First-principles data

DFT-PBEsol predicts that barium iron cobalt oxide (Ba$_{2}$FeCoO$_{6}$) in Fm$\bar{3}$m, cubic has an elastic stiffness coefficient c$_{44}$ of 115.0 GPa, a largest atomic spin magnetic moment of 2.621 Bohr magnetons, a Poisson's ratio (Voigt–Reuss–Hill average) of 0.249, a polycrystalline P-wave velocity of 6.230 km s⁻¹, a transverse elastic wave velocity in the polycrystal of 3.600 km s⁻¹ and an elastic Debye temperature θ$_{D}$ of 524.1 K.

hybrid DFT (HSE06) gives silver gallium telluride (AgGaTe$_{2}$) in I$\bar{4}$2d, tetragonal (+1% strain along [110], no Poisson relaxation) a computed minimum direct band gap of 1.156 eV, a m$_{h}$* (harmonic average over directions) of 0.211 m_e, an energy difference ΔE with respect to the unstrained lattice of 0.629 meV atom⁻¹ and a uniaxial stress (tension positive) of 0.716 GPa. In the lab, unstrained AgGaTe2 (chalcopyrite, I-42d) shows a band gap of 1.32 eV (300 K).

hybrid DFT (HSE06) predicts that ordered Hg$_{0.6}$Zn$_{0.4}$Te in Cm, monoclinic has a ΔH$_{f}$ of -0.40 eV atom⁻¹.

DFT (r2SCAN) gives nickel palladium silicide (Ni$_{2}$Pd$_{2}$Si) in Cmmm, orthorhombic a cell volume per atom of 13.3 Å³/atom.

DFT (r2SCAN) predicts that Y2C3N6 in C2/m (-2.4% biaxial strain in the (001) plane) has an electron effective mass of 0.79 m_e.

HSE06+D3 gives C$_{6}$H$_{10}$N$_{2}$O$_{4}$ in Ibam, orthorhombic (pressure: 4 GPa) a cell parameter a of 8.122 Å, a lattice constant b of 12.01 Å, a unit-cell parameter c of 6.435 Å, a density ρ of 1.843 g/cm3, a nearest-neighbor distance averaged over all atoms of 1.122 Å and a shortest O–neighbor distance in the first coordination shell of 1.255 Å. In experiments on C6H10N2O4 (Ibam), a = 8.251, b = 12.409, c = 7.026 Å (single crystal, 293 K, single-crystal X-ray diffraction, on the paper's own axes).

DFT (r2SCAN) gives the Cr-Al compound Cr$_{2}$Al in P$\bar{3}$m1, trigonal (↑↑↓ spin order) a magnetic moment of 0.00 μB per atom.

DFT (r2SCAN) predicts that Sb2STe2 in Imm2 (on the lattice of In2STe2) has a computed bandgap energy of 0.00 eV.